{"formula": "tetragonal AlPt₂Mg(100)", "sg": "I4/mmm, tetragonal", "case": "8.2 Å film", "xc": "r²SCAN+rVV10", "work function [eV]": 4.6}
{"formula": "Ge3S2I2", "sg": "C2/m", "xc": "r²SCAN+rVV10", "mean spacing of the layers [Å]": 7.780}
{"formula": "monoclinic Pb₂Ge₈SeS₃Te₆", "sg": "Cm, monoclinic", "xc": "PET-OMAD-S (machine-learned potential)", "volume [Å³ per atom]": 25}
{"formula": "Ca3Pt4Ga2", "sg": "C2/m", "case": "(001) surface, 16.9 Å film", "xc": "r2SCAN", "work function [eV]": 2.9}
{"formula": "orthorhombic Rh₅Sc₆Ge", "sg": "Immm, orthorhombic", "xc": "r²SCAN+D3(BJ)", "density of states within about 0.4 eV of the Fermi level [states/eV per atom]": 0.443}
{"formula": "KMgBi", "sg": "P4/nmm", "case": "neutral Ar interstitial, 24-atom cell", "experimental value": "undoped KMgBi (P4/nmm): band gap 0.02 eV (single crystal, 5.2 K, scanning tunnelling spectroscopy)", "xc": "HSE06@PBE", "calculated widest gap near the Fermi level [eV]": 1.051, "calculated gap between filled and empty levels [eV]": 1.051}
{"formula": "orthorhombic Zn₄Ba₃Si₄", "sg": "Immm, orthorhombic", "case": "neutral zinc self-interstitial, 33-atom cell", "xc": "r2SCAN", "largest shift of a host atom [Å]": 0.530}
{"formula": "BaAgAlH6", "sg": "F-43m", "xc": "r2SCAN", "density of states within about 0.2 eV of the Fermi level [states/eV per atom]": 0.031}
{"formula": "orthorhombic Ga₃NPAs", "sg": "Imm2, orthorhombic", "xc": "PBEsol", "lowest optical phonon at the zone centre (negative if imaginary) [cm⁻¹]": 71.67}
{"formula": "trigonal Au₂NiSb₆", "sg": "P-31m, trigonal", "case": "neutral gold vacancy, 27-atom cell", "xc": "r2SCAN", "mean outward shift of the defect site's first shell of neighbours [Å]": -0.096, "largest shift of a host atom [Å]": 0.130}
{"formula": "rhombohedral CuRuW₂Nb₄", "sg": "R-3m, rhombohedral", "case": "tantalum dopant on a tungsten site, 1 in 8", "xc": "r²SCAN+SOC", "remark": "doubtful: it includes the strain energy of another functional's geometry", "substitution energy [eV]": 0.1}
{"formula": "rhombohedral InTi₂S", "sg": "R-3m, rhombohedral", "case": "bromine dopant on a sulfur site, 25% Br", "xc": "HSE06", "density of states within about 0.4 eV of the Fermi level [states/eV per atom]": 0.592}
{"formula": "titania-II", "experimental value": "TiO2 (P42/mnm): volume 10.41 Å³/atom (diffraction)", "xc": "Buckingham (force field)", "volume [Å³ per atom]": 10}
{"formula": "monoclinic In₂KCsI₄", "sg": "P2/m, monoclinic", "xc": "PBEsol", "calculated widest gap near the Fermi level [eV]": 2.080, "calculated gap between filled and empty levels [eV]": 2.080}
{"formula": "hexagonal MoNb₂TaS₈", "sg": "P-6m2, hexagonal", "case": "neutral sulfur vacancy (site 4 of 4), 48-atom cell", "xc": "HSE12s", "net spin moment of the cell [μB]": 5.903, "largest spin moment on one atom [μB]": 0.586}
{"formula": "Ag3InSn2", "sg": "Cmcm", "xc": "HSEsol", "calculated band gap [eV]": 0.0}
{"formula": "SrRhGa", "sg": "P4/nmm", "case": "(101) surface, 11.2 Å film", "xc": "LDA", "work function [eV]": 3.4}
{"formula": "ZnHgS₂", "case": "(100) slab, about 10 Å thick (on the ordered crystal's own axes), with Se for the outermost S", "xc": "HSE06", "ionization potential [eV]": 6.3}
{"formula": "hexagonal diuranium trinitride(10-11)", "case": "8.3 Å film", "xc": "PBEsol", "net magnetic moment [μB per atom]": 0.6}
{"formula": "2H-CuYO₂", "sg": "P6₃/mmc, hexagonal", "case": "lithium dopant on a copper site, 1 in 8", "experimental value": "undoped CuYO2 (phase not stated): optical gap 3.5 eV", "xc": "PBEsol", "calculated widest gap near the Fermi level [eV]": 2.628, "calculated gap between filled and empty levels [eV]": 2.628}
{"formula": "monoclinic Au₄Pd₃TiSc", "sg": "Cm, monoclinic", "xc": "HSE12", "calculated band gap [eV]": 0.0}
{"formula": "Sc3Se", "sg": "Cmcm", "xc": "AM05", "remark": "doubtful: it includes the strain energy of another functional's geometry", "formation energy [eV per atom]": -0.8}
{"formula": "alpha-nickel(II) molybdate", "case": "tantalum dopant on a nickel site (site 1 of 2), 1 in 4", "xc": "vdW-DF-cx", "remark": "doubtful: the moment doesn't fit the electron count, so bands are partly filled on this k-mesh", "net spin moment of the cell [μB]": 4.489, "largest spin moment on one atom [μB]": 1.398}
{"formula": "cubic In₂La₆CO", "sg": "Fm-3m, cubic", "case": "scandium dopant on an indium site, 1 in 8", "xc": "r2SCAN", "lattice constant a [Å]": 10.36, "mean distance from the doped site to its 12 nearest neighbours [Å]": 3.650, "change in volume per atom [%]": 0.587}
{"formula": "tetragonal ZrScN₂", "sg": "P4/mmm, tetragonal", "case": "antimony dopant on a scandium site, 1 in 8", "xc": "rMS-RPBEl", "density of states within about 0.4 eV of the Fermi level [states/eV per atom]": 0.219}
{"formula": "trigonal Sn₄CuAuNi₂", "sg": "P-3m1, trigonal", "xc": "MACE-MPA-0 (machine-learned potential)", "bulk modulus [GPa]": 86}
{"formula": "monoclinic Sn₂Cd₂Rb₃Cs", "sg": "Pm, monoclinic", "xc": "rMS-RPBEl", "remark": "doubtful: it includes the strain energy of another functional's geometry", "formation energy [eV per atom]": -0.2}
{"formula": "monoclinic MnInI₃(001)", "sg": "C2/m, monoclinic", "case": "10.6 Å film", "xc": "r2SCAN", "remark": "not the ground state; doubtful: it includes the strain energy of another functional's geometry", "surface energy [J/m²]": 0.0}
{"formula": "cubic cadmium(II) oxide", "sg": "Fm-3m, cubic", "case": "gallium dopant on a cadmium site, 1 in 16", "xc": "HSE06", "substitution energy [eV]": -1.1}
{"formula": "rhombohedral NaK₄At₅(11-20)", "sg": "R-3m, rhombohedral", "case": "10.0 Å film", "xc": "HSEsol", "calculated band gap [eV]": 3.6}
{"formula": "orthorhombic Hg₂Cd₂MgTe₅", "sg": "F222, orthorhombic", "case": "antimony dopant on a tellurium site (next to 4 Hg), 1 in 15", "xc": "PET-OMat-S (machine-learned potential)", "substitution energy [eV]": 0.8}
{"formula": "delafossite CuInO2", "sg": "R-3m", "case": "Zn substituting for In, 1 in 7", "xc": "HSE06", "calculated widest gap near the Fermi level [eV]": 1.205, "calculated gap between filled and empty levels [eV]": 0.000, "net spin moment of the cell [μB]": 1, "largest spin moment on one atom [μB]": 0.187}